Simulation summary

- Co2Ir2C (P4/mmm): LDA (remark: doubtful) average volume per atom 11 Å³ per atom
- B2 MgLa (Pm-3m), (110) surface, 11.2 Å film: r2SCAN (remark: doubtful: it includes the strain energy of another functional's geometry) surface energy 0.8 J/m^2
- (1 1 0)-oriented PdNiSi2 surface (P4mm), 6.8 Å film: PET-OMat-S (machine-learned potential) surface energy 0.8 J/m^2
- (1 1 0)-oriented ZnTe surface (F-43m), 13.1 Å film: GLLB-SC theoretical band gap 2.5 eV; vs measured: bulk ZnTe (sphalerite, F-43m): band gap = 2.25 eV (at Γ)
- LuYO3 (P2/m): PBEsol formation energy per atom -3.6 eV/atom
- (1 0 0)-oriented orthorhombic LaGaO3 surface, 5.5 Å film: PBEsol ionization energy 5.4 eV
- (1 1 0)-oriented rock salt MgS surface (Fm-3m), 9.2 Å film: PBEsol CBM depth below vacuum 3.5 eV
- AlB2N3 (Cm), neutral V(B), 36-atom cell: rev-vdW-DF2 (remark: doubtful: the moment doesn't fit the electron count, so bands are partly filled on this k-mesh) net spin magnetic moment per cell 0.599 μB, highest spin magnetic moment among all atomic sites 0.308 μB
- RuNiSi2 (P2_1): SevenNet-l3i5 (machine-learned potential) (remark: without LO-TO splitting) ω_max(Γ) 395 cm^-1
- ordered W0.5Mo0.5Se2 (Pmmn), neutral Mo(i), 24-atom cell, from the pure elements: vdW-DF2 (remark: doubtful: it includes the strain energy of another functional's geometry) E_f 4.6 eV
- periclase (MgO), (1 1 0) slab, 18.0 Å film: PBE ionization energy 4.7 eV; vs measured: MgO (Fm-3m): ionisation energy = 9.1 eV (UPS)
- TiNbO4 (Imm2), N(O) (next to 2 Nb and 1 Ti), 6.25% N: PBEsol (remark: doubtful) electronic density of states near the Fermi level (within about 0.4 eV) 0.415 states/eV per atom
- NaLi2S3 (Amm2): PET-OMat-S (machine-learned potential) average volume per atom 19 Å³ per atom
- GeS, sheet: HSE06 CBM depth below vacuum 3.0 eV
- (11-20)-oriented PdZnAl4 surface (R-3m), 4.2 Å film: PBEsol electronic density of states near the Fermi level (within about 0.2 eV) 0.489 states/eV per atom
- Al2S3 (R-3c), neutral H(i), 40-atom cell, S-rich: PBE (remark: doubtful: it includes the strain energy of another functional's geometry) E_f 2.3 eV
- Sc5InN6 (P2/m), neutral V(Sc) (site 1 of 3), 24-atom cell, from the pure elements: PBE E_f 9.2 eV
- BiCuSeO (P4/nmm): HSEsol theoretical band gap 1.0 eV; vs measured: band gap = 0.8 eV (tetragonal ZrCuSiAs type, powder, 300 K, UV-Vis diffuse reflectance)
- Bi3SbSe2Te4 (Cm): PBE+D3(BJ) (remark: doubtful: the gap is so narrow that the bands may be inverted) average electron effective mass 0.10 m_0
- CaF2-type CoSi2: PBE lattice parameter along the a axis 5.358 Å; vs measured: a = 5.35 Å (C1)
- ordered Sn0.5Si0.5C (P3m1), P(Si) (site 1 of 3), 1 in 9: PBE (remark: doubtful: the moment doesn't fit the electron count, so bands are partly filled on this k-mesh) net spin magnetic moment per cell 0.625 μB, highest spin magnetic moment among all atomic sites 0.033 μB
- Ga5AlN6 (Cm): PBEsol average electron effective mass 0.20 m_0
- KCl, (110) film, about 9 Å thick, with Cs for the outermost K: PBEsol ionization energy 4.9 eV
- (0 1 0)-oriented monoclinic ZrO2 surface, 5.2 Å film: r2SCAN average nearest-neighbor distance 1.980 Å, z_max − z_min of the slab's atomic positions 4.157 Å, minimum interatomic distance 1.933 Å